When monoclinic C8H4Cl2N2 (space group C2/c, monoclinic) (under an applied pressure of 2 GPa) is calculated with HSE06+D3(BJ), the calculated band gap is 3.16 eV.
We ran PBEsol+DMFT on orthorhombic Co2 Se1 (space group Cmcm, orthorhombic) and found that its largest lasting moment of a d shell in the paramagnet is 0.544 μB, its largest instantaneous moment of a d shell is 1.565 μB and its mass enhancement of the quasiparticles is 1.869.
We ran DFT (PBEsol) on tetragonal Ba2 F6 Mg1 (space group I4/mmm, tetragonal) and found that its shear modulus (Hill average) is 34.12 GPa, its Young's modulus (Hill average) is 87.06 GPa, its elastic constant C11 is 132.3 GPa, its elastic constant C12 is 33.18 GPa and its elastic constant C13 is 44.36 GPa.
We ran PET-OMat-S (machine-learned potential) on tetragonal Ca1 In4 Sc2 (space group I4/mmm, tetragonal) and found that its energy of formation is -0.43 eV/atom.
When cubic Co1 Cu4 Nb1 (space group F-43m, cubic) is calculated with DFT (PBEsol) (remark: without LO-TO splitting), the top optical phonon is 418 cm-1.
When rhombohedral As5 Ga1 Sc2 Y2 (space group R-3m, rhombohedral) is calculated with DFT-LDA, the density of states within about 0.2 eV of the Fermi level is 0.246 states/eV per atom.
We ran DFT (r2SCAN) on tetragonal Co5 Cr1 Cu2 (space group I4/mmm, tetragonal) (remark: doubtful) and found that its energy of formation is 0.15 eV/atom.
When rhombohedral Cl6 Cu2 Mo1 (space group R-3, rhombohedral) ((0001) biaxial strain, ε = +0.75%) is calculated with rev-vdW-DF2, the volume is 21.8 Å³/atom.
We ran hybrid DFT (HSE06) on Fe2Pd2Ni5 (space group C2/m) (-1.5% biaxial strain in the (010) plane) and found that its density of states within about 0.2 eV of the Fermi level is 0.315 states/eV per atom, its spin polarisation near the Fermi level is -35.97 % and its largest spin moment on one atom is 3.446 μB.
When hexagonal Fe1 In3 Zr2 (space group P6_3/mmc, hexagonal) is calculated with optB86b-vdW (remark: not the ground state), the net moment is 0.37 μB/atom.
When rhombohedral Be1 Pb1 S2 (space group R-3m, rhombohedral) (under an applied pressure of 1.5 GPa) is calculated with optB88-vdW, the density of states within about 0.2 eV of the Fermi level is 0.072 states/eV per atom.
We ran mBEEF on triclinic MnC18N5H16O4 (space group P-1, triclinic) (+3% [001] uniaxial strain) (remark: doubtful) and found that its hole mass (harmonic mean over directions) is 1.470 m_e.
When CuS2O7 (space group P-1) is calculated with CHGNet 0.3.0 (machine-learned potential), the volume is 14.3 Å³/atom.
When rhombohedral Al1 As1 Ga6 Sb6 (space group R3m, rhombohedral) (+2% (0001) biaxial strain, out-of-plane dimension fixed) is calculated with DFT (r2SCAN), the mean distance to the nearest neighbour is 2.643 Å, the shortest distance from As to its first shell of neighbours is 2.474 Å and the longest distance from As to its first shell of neighbours is 2.630 Å.
When orthorhombic Ge1 Pd1 Ti1 (space group Pnma, orthorhombic) (+0.5% [001] uniaxial strain) is calculated with DFT (r2SCAN), the lattice constant a is 6.395 Å, the lattice constant b is 3.837 Å, the lattice constant c is 7.592 Å, the density is 8.091 g/cm³, the mean distance to the nearest neighbour is 2.527 Å and the shortest distance from Ti to its first shell of neighbours is 2.655 Å. Measurements on Ge1 Pd1 Ti1 (Pnma) find a = 6.371, b = 3.857, c = 7.537 Å (X-ray diffraction, on the paper's own axes).
When tetragonal Ag4 Al1 Cu3 (space group I4/mmm, tetragonal) is calculated with EAM (force field), the lowest optical phonon at the zone centre (negative if imaginary) is 85.51 cm⁻¹.
We ran SevenNet-l3i5 (machine-learned potential) on trigonal Se5 Sn3 Te1 Zn3 (space group P3m1, trigonal) and found that its volume is 31.0 Å³/atom.
We ran hybrid DFT (HSE06) on tetragonal Li1 Na2 Sb1 Te4 (space group I-4, tetragonal) and found that its calculated smallest direct gap is 0.818 eV and its hole mass (harmonic mean over directions) is 0.632 m_e.
We ran DFT-LDA on cubic C6N4 (tetracyanoethylene) (space group Pm-3m, cubic) (remark: doubtful: it includes the strain energy of another functional's geometry) and found that its energy of formation is 0.06 eV/atom.
We ran r²SCAN+rVV10+SOC on trigonal Au6 La2 Zn1 (space group P-3m1, trigonal) and found that its density of states within about 0.2 eV of the Fermi level is 0.424 states/eV per atom.
We ran DFT (r2SCAN) on W8Pt (space group I4/mmm) (at 8 GPa) and found that its volume is 15.6 Å³/atom.
When rhombohedral Cd1 N3 O6 Tl1 (space group R3, rhombohedral) is calculated with DFT (r2SCAN), the mean electron mass is 2.33 m_e.
When Mo4ZrS10 (space group P-3m1) is calculated with rev-vdW-DF2, the energy of formation is -0.89 eV/atom.
We ran DFT (r2SCAN) on MgCu2SiSe4 (space group Pmn21) (-0.5% uniaxial strain along [010]) and found that its hole mass (harmonic mean over directions) is 0.531 m_e, its energy relative to the unstrained cell is 0.126 meV/atom and its uniaxial stress, positive in tension is -0.329 GPa.